formula; space group; case; functional; remark; result; experiment
AlMo4S8; F-43m; -; DFT (r2SCAN); -; mean atomic volume 18.0 Å^3/atom; volume 17.65 Å³/atom (diffraction)
BiLaO6Sc2; R32; -; CHGNet 0.3.0 (machine-learned potential); without LO-TO splitting; top zone-centre optical mode 652 cm-1; -
tungsten monocarbide; P6_3mc; -; PET-OMat-S (machine-learned potential); -; lowest zone-centre optic mode frequency (negative when imaginary) 17.67 cm-1; -
AsPSeTe2; R3m; -; DFT (LDA); -; lowest zone-centre optic mode frequency (negative when imaginary) 61.77 cm-1; -
FePb2TaO6; Pmm2; -; DFT (r2SCAN); doubtful: it includes the strain energy of another functional's geometry; formation enthalpy -2.07 eV atom⁻¹; -
cubic RbPbBr3; Pm-3m; -; PBE0@PBE; -; computed minimum direct band gap 2.940 eV; -
CuNi; C2/m; -2.4% uniaxial strain parallel to [010]; DFT (LDA); -; "maximum distance from Ni to its first-shell neighbors 2.483 Å; mean ε_trans 0.777 %"; -
HfMoN; P3m1; -; DFT-PBEsol; -; "ab-plane ρ × λ 14.23 10⁻¹⁶ Ω m²; ρ × λ parallel to the c axis 14.47 10⁻¹⁶ Ω m²"; -
LiHTe; Pmc21; -; DFT-PBE; -; direction-averaged hole mass mh (harmonic mean) 0.625 m0; -
hexagonal nickel monoselenide; -; -; DFT-PBEsol; -; mean atomic volume 14.7 Å^3/atom; volume 15.51 Å³/atom (diffraction)
AlAsBN; P-6m2; -; PBE+D4; without LO-TO splitting; top zone-centre optical mode 957 cm-1; -
ScInAl2O6; P-3m1; at 9 GPa; DFT-PBEsol; -; "lowest zone-centre optic mode frequency (negative when imaginary) 114.5 cm-1; orientationally averaged electronic relative permittivity εr,∞ 3.970"; -
2H-aluminum monophosphide; -; -; DFT (LDA); -; computed minimum direct band gap 2.336 eV; AlP (zincblende, F-43m): smallest direct gap 3.58 eV (300 K)
Ge2NiPt2; Amm2; at a pressure of 7.5 GPa; DFT (r2SCAN); -; mean atomic volume 14.5 Å^3/atom; -
Cd3MgSe4; Amm2; -1.5% uniaxial strain parallel to [100]; revPBE; -; mean atomic volume 29.8 Å^3/atom; -
LiOsO3; R-3c; -; r²SCAN+D3(BJ); -; DOS within ~0.2 eV of EF 0.520 states/eV per atom; -
β-cuprous mercuric iodide; I-42m; +2.4% biaxial (100) strain at constant perpendicular cell length; GFN1-xTB (tight binding); -; computed minimum direct band gap 2.926 eV; Cu2HgI4 (I-42m): band gap 1.96 eV (film, optical measurement)
BaO6PbZr2; P4/mmm; +2% uniaxial strain parallel to [100]; DFT-PBE; -; "energy difference ΔE with respect to the unstrained lattice 4.506 meV/atom; uniaxial stress (tension positive) 4.683 GPa"; -
GaAl3P2As2; Pm; +2.4% uniaxial strain along [001], other dimensions held; GLLB-SC; -; direction-averaged hole mass mh (harmonic mean) 0.297 m0; -
NiRu; P4/mmm; -; LDA (VWN); -; "DOS within ~0.2 eV of EF 1.305 states/eV per atom; mean Fermi velocity ⟨vF⟩ 3.902 10⁵ m/s"; -
cubic perovskite barium zirconium oxide; -; +1.2% uniaxial strain parallel to [001]; DFT-PBEsol; -; "energy difference ΔE with respect to the unstrained lattice 1.708 meV/atom; uniaxial stress (tension positive) 3.249 GPa"; -
AlGa3N4; Pm; Pm configuration, 38% heteroatomic pairs; DFT (LDA); -; computed VBM–CBM gap 2.41 eV; Al0.25Ga0.75N (alloy, amorphous): optical gap 4.1 eV (film, from transmission cutoff near 300 nm, UV-visible transmission)
AlPbZr4; P-6m2; -; DFT-PBEsol; -; "unit-cell parameter a 4.983 Å; lattice parameter c 5.889 Å; ρ 7.854 g/cm^3; mean nearest-neighbour (NN) spacing 2.876 Å"; -
GaInO6Sc2; R3; R3 configuration, 75% heteroatomic pairs; PW91; doubtful: it includes the strain energy of another functional's geometry; relative energy taking the R3 atomic ordering with 100% unlike-species pairs as zero -5.272 meV/atom; -
MoO12W3; Cm; at a pressure of 10 GPa; DFT (r2SCAN); -; "unit-cell parameter a 10.56 Å; b-axis lattice constant 10.57 Å; lattice parameter c 3.822 Å; ρ 6.537 g/cm^3; mean nearest-neighbour (NN) spacing 1.780 Å; shortest center-to-vertex distance in the O coordination polyhedron 1.722 Å"; -
titanium orthosilicate; P2; -; rigid-ion Morse (force field); -; mean atomic volume 15.5 Å^3/atom; -
GeNi2Si; Pmc2_1; under biaxial strain of +1.2% in the (001) plane; DFT (LDA); -; DOS within ~0.2 eV of EF 0.295 states/eV per atom; -
Ti3Zn; Pmm2; +1.5% biaxial strain in the (001) plane; LDA (VWN); -; "DOS within ~0.2 eV of EF 1.075 states/eV per atom; mean Fermi velocity ⟨vF⟩ 1.479 10⁵ m/s"; -
Bi2Te4Zn; -; two-dimensional crystal, biaxial strain ε∥ = +2.4%; DFT-PBE; -; "energy difference ΔE with respect to the unstrained lattice 7.033 meV/atom; average in-plane stress σ2D (+ tensile, − compressive) 1.962 N/m"; -
GeO4Si; I-4m2; -; DFT (LDA); -; computed VBM–CBM gap 3.35 eV; -
BaBiNaO6Zr; I-4m2; -; DFT-PBE; -; mean atomic volume 14.8 Å^3/atom; -
As2MnPb; R3m; at a pressure of 4 GPa; DFT (r2SCAN); -; net magnetization 1.00 μB/atom; -